First-principles data

We ran HLE17 on CdN2Si (I-42d) (-2.4% equibiaxial strain in (001)) and found that its electron effective mass is 0.32 mₑ.
We ran GLLB-SC on Hf2TiSiO8 (P2/m) (at 9 GPa) and found that its electron effective mass is 1.70 mₑ.
When zinc-blende titanium carbide (F-43m) is calculated with r2SCAN meta-GGA, the volume is 13.2 Å³ per atom. As measured, TiC (Fm-3m) has a volume of 10.13 Å³/atom (diffraction).
When SrMg2Pd (Cmcm) is calculated with HSE06 hybrid DFT, the volume is 25.6 Å³ per atom.
When C4N5Te3 (P-1) (P = 4.5 GPa) is calculated with r²SCAN+D3(BJ), the electronic DOS in a window of about ±0.4 eV centered on the Fermi energy is 0.191 states/eV per atom.
We ran PET-OMAD-S (machine-learned potential) on Pb5Se7SnZn (R3m) (+2% [0001] uniaxial strain, lateral dimensions fixed) and found that its ΔE vs. the undeformed cell is 2.434 meV atom⁻¹ and its uniaxial stress σ (positive in tension) is 1.393 GPa.
When H2MnO2 (C2/m) ((001) biaxial strain, ε∥ = -3%, ε⊥ = 0) is calculated with rev-vdW-DF2, the net magnetic moment μ is 0.00 μB per atom.
We ran DFT-LDA on C26H8I2F14N2O4 (P-1) and found that its volume is 10.9 Å³ per atom.
When Cu4Hg5Mn (P4/mmm) (+2.4% equibiaxial strain in (001)) is calculated with vdW-DF2, the net magnetic moment μ is 0.38 μB per atom.
When MgCr5Te8 (F-43m) is calculated with r2SCAN meta-GGA, the net magnetic moment μ is 1.14 μB per atom.
We ran OFR2 on Cr2IrRhZr4 (P4/mmm) (with the lattice vectors of Nb4Cr2IrRh) and found that its calculated bandgap is 0.00 eV.
When MoPt2Se6 (C2/m) is calculated with r²SCAN+rVV10, the net magnetic moment μ is 0.22 μB per atom.